Computed values

Task: estimate the WC result for Ta2Co6B (Fm-3m) (spins ferromagnetic) (remark: doubtful: differences from other cells or methods may come from unequal k-meshes, smearings or other settings).
Answer: magnetic moment per atom 0.0 μ_B/atom

Measurements on unstrained SrO (Fm-3m) find a refractive index of 1.87 (at 589.3 nm, 293 K).
Task: estimate the HSE06+BSE result for NaCl-type strontium monoxide (+3% biaxial strain in the (110) plane, other dimensions held).
Answer: lowest direct exciton binding energy 0.418 eV, optical gap (lowest bright exciton) 4.422 eV and n at 589 nm including e–h interaction 2.076

Q: What does LDA give for Tl2MnSiTe4 (I-42m) (remark: doubtful: it includes the strain energy of another functional's geometry)?
A: The heat of formation is 0.0 eV/atom.

Task: estimate the HSE12s result for C10H8Br2Fe (P21) (at 1 GPa).
Answer: theoretical band gap Eg 5.5 eV

In experiments on Ru2Ge3 (Pbcn), the volume is 15.11 Å³/atom (diffraction).
Q: What does r2SCAN give for Ru2Ge3 (C2/c)?
A: The cell volume per atom is 17 Å³ per atom.

Q: What does HSE06 give for barium manganese tungstate (Fm-3m) (at 10 GPa)?
A: The magnetic moment per atom is 0.5 μ_B/atom.

Task: estimate the LDA result for Cr3S4 (R-3) (at 4 GPa).
Answer: N(E) within ~0.4 eV of EF 0.652 states/eV per atom

Task: estimate the r2SCAN result for C6H16Al2Cl4N2 (P-1).
Answer: theoretical band gap Eg 6.1 eV

Task: estimate the SG4 result for NiAg8 (I4/mmm).
Answer: N(E) within ~0.2 eV of EF 0.330 states/eV per atom

Q: What does MACE-MPA-0 (machine-learned potential) give for Ba2TiSnO6 (Fm-3m)?
A: The heat of formation is -2.8 eV/atom.

Q: What does SevenNet-l3i5 (machine-learned potential) give for CaSnC2O6 (R-3)?
A: The arithmetic mean of the Voigt and Reuss shear moduli is 21.81 GPa, the Young's modulus E in the Hill approximation is 58.56 GPa, the C11 is 112.6 GPa, the C12 is 52.75 GPa, the C13 is 47.44 GPa and the C33 is 64.71 GPa.

Q: What does WC give for ReFeRhGe (F-43m)?
A: The heat of formation is 0.2 eV/atom.

In experiments on Ti0.8Mo0.2 (alloy, bcc (β), Im-3m), the Debye temperature is 305 K (calorimetric, low-temperature specific heat).
Task: estimate the r2SCAN result for Ti4Mo (R-3m).
Answer: C33 239.7 GPa, C44 39.01 GPa, ν (Hill average) 0.348, aggregate compressional wave velocity VP 5.874 km s⁻¹, polycrystalline shear wave velocity 2.839 km s⁻¹ and Debye temperature ΘD from the average sound velocity 371.9 K

Q: What does PBEsol give for FeGeAl (I4mm)?
A: The N(E) within ~0.2 eV of EF is 0.283 states/eV per atom, the mean magnitude of the group velocity on the Fermi surface is 4.148 10⁵ m/s, the spin polarization near the Fermi level is 51.94 %, the largest atomic spin magnetic moment is 1.108 Bohr magnetons, the magneto-crystalline anisotropy energy per atom (positive values indicate an easy axis) is -0.010 meV atom⁻¹ and the uniaxial magnetocrystalline anisotropy constant Ku (positive for easy axis) is -0.127 MJ/m³.

Q: What does r2SCAN give for ordered Cd0.25Hg0.25Zn0.5Te (Aem2) (Cm order with 62% unlike pairs)?
A: The heat of formation is -0.5 eV/atom.

Task: estimate the HSE06 result for FeNi2S4 (C2/m) (remark: doubtful: it includes the strain energy of another functional's geometry).
Answer: heat of formation -0.3 eV/atom